First-principles data

* ordered CdS0.75Se0.25 (P3m1, No. 156), Au_Cd (site 4 of 4), 6.25% Au doping: PBE (remark: doubtful) net spin magnetization integrated over the cell 0.444 μ_B, highest spin magnetic moment among all atomic sites 0.111 μ_B
* GaAl2PAs2 (P3m1, No. 156), (11-20) surface plane, slab thickness = 5.9 Å: rev-vdW-DF2 conduction band minimum below the vacuum level 5.17 eV
* AlB3N4, 2D slab: PBE+D3 average in-plane Young's modulus Y2D 185.9 N/m
* Y2Mn2O7 (Fd-3m), neutral Y vacancy, 44-atom cell: PBEsol calculated largest energy gap near the Fermi level 0.224 eV, calculated E_gap (HOMO-LUMO) 0.000 eV
* TaNbC (P3m1, No. 156), (11-20) surface plane, slab thickness = 6.3 Å: PET-MAD-S 1.6 (machine-learned potential) γ_surf 3.59 J/m2
* CdZnAl4O8 (F-43m, No. 216): LDA formation energy -2.95 eV per atom
* ordered Sc0.5Al0.5N (P3m1, No. 156), (11-20) surface plane, slab thickness = 10.0 Å: HSE06 conduction band minimum below the vacuum level 1.74 eV
* LaNi2Ge2 (Fmmm, No. 69): PBEsol lattice constant a 5.860 Å, lattice parameter b 5.890 Å, unit-cell edge length c 9.782 Å, density 7.899 g/cm3, mean distance to the closest neighbouring atom 2.533 Å, average distance between Ge and its 5 nearest neighbours 2.418 Å
* Ga4B2Sb3P3 (P1, No. 1): PET-MAD-S 1.6 (machine-learned potential) formation energy -0.09 eV per atom
* Mn3Fe3Co2 (P-4m2, No. 115): MEAM (force field) bulk elastic modulus 170 GPa
* HfWO4 (P2_1, No. 4): PET-OMAD-S (machine-learned potential) G_VRH 106.4 GPa, VRH-averaged elastic modulus E 278.9 GPa, Voigt-Reuss-Hill Poisson ratio ν_VRH 0.311, polycrystalline longitudinal sound velocity 5.944 km s⁻¹, polycrystalline shear wave velocity 3.114 km s⁻¹, Debye temperature from elastic constants 469.7 K
* TaP (P-6m2), (11-20) surface, 13.1 Å film: MACE-MPA-0 (machine-learned potential) γ_surf 2.01 J/m2
* MgZnSn2O6 (R3, No. 146): r2SCAN+D3(BJ) cell volume per atom 11.2 Å³/atom
* Au6SbAsS6 (R3, No. 146): PBEsol formation energy -0.09 eV per atom
* PAsO4 (Pnma), sheet, 1 layer: r2SCAN+D3(BJ) mean distance to the closest neighbouring atom 1.575 Å, height difference Δz between the highest and lowest atoms 4.987 Å, lattice constant a 5.073 Å, lattice parameter b 7.245 Å
* NaSr2LaTi4O12 (P-42m, No. 111), neutral Vac_Ti, 40 atoms per supercell, pure elements as reference: SevenNet-l3i5 (machine-learned potential) formation energy E_f 14.24 eV
* HfNbCN (R3m, No. 160), neutral Vac_C, 28 atoms per supercell, pure elements as reference: PBEsol formation energy E_f 1.57 eV
* ScAlO3 perovskite (Pnma, No. 62), Hf_Sc, 1-in-8 replacement: TPSS (remark: doubtful) net spin magnetization integrated over the cell 0.034 μ_B, highest spin magnetic moment among all atomic sites 0.133 μ_B
* monoclinic GaAlO3: PBE (remark: doubtful: it includes the strain energy of another functional's geometry) formation energy -2.33 eV per atom
* CoAuIn4 (R-3m), (11-20) surface, 6.8 Å film: PBE mean distance to the closest neighbouring atom 2.667 Å, z_max − z_min of the slab's atomic positions 5.000 Å, shortest nearest-neighbor distance 2.622 Å
* ordered Al1.5Ga0.5O3 (R3, No. 146): PBEsol calculated largest energy gap near the Fermi level 4.773 eV, calculated E_gap (HOMO-LUMO) 4.773 eV; vs measured: Al1.5Ga0.5O3 (alloy, R-3c): band gap = 7.88 eV (film, XPS energy-loss onset)
* In (P63/mmc), (10-10) surface, 14.5 Å film: MACE-MPA-0 (machine-learned potential) γ_surf 0.32 J/m2; vs measured: In (I4/mmm): mean surface energy = 0.63 J/m² (generally measured just below melting point)
* InGaS2 (R3m), sheet, 3 layers: PBEsol average electron effective mass 0.21 mₑ
* In12P6BiSb4As (Cm, No. 8): PBEsol formation energy referenced to the Cm phases of In6P3Sb2As and In6P3BiSb2 0.941 meV atom⁻¹
* WGeSi (I4mm, No. 107), neutral Ge_Si, 27 atoms per supercell, pure elements as reference: PBEsol formation energy E_f 0.61 eV
* willemite-II Si3N4, neutral Vac_Si, supercell size: 28 atoms: PBEsol net spin magnetization integrated over the cell 4 μ_B, highest spin magnetic moment among all atomic sites 0.435 μ_B
* ordered Ga0.6Al0.4As (Cm, No. 8): r2SCAN lattice constant a 6.947 Å, lattice parameter b 4.012 Å, unit-cell edge length c 16.52 Å
* BiInI2Br4 (P1, No. 1), 2D slab, 2-layer stack: rVV10 cleavage energy 0.25 J/m2
* TiSi (Cmmm, No. 65), Nb_Ti, 1-in-16 replacement: MACE-MPA-0 (machine-learned potential) substitution energy 0.39 eV
* SrSnP, (100)-cut slab, ~9 Å thick, indexed on the ordered crystal's axes, outermost Sn replaced by Sb: r2SCAN+rVV10 electronic density of states near the Fermi level (within about 0.2 eV) 0.442 states/eV per atom
* In2Te5 (Cmc2_1, No. 36), 2D slab, 1-layer slab: r2SCAN+D4 (remark: doubtful: it includes the strain energy of another functional's geometry) formation energy -0.24 eV per atom
* MnFePtNi (P4mm), (110) surface, 11.4 Å film: r2SCAN (remark: doubtful: it includes the strain energy of another functional's geometry) γ_surf 2.04 J/m2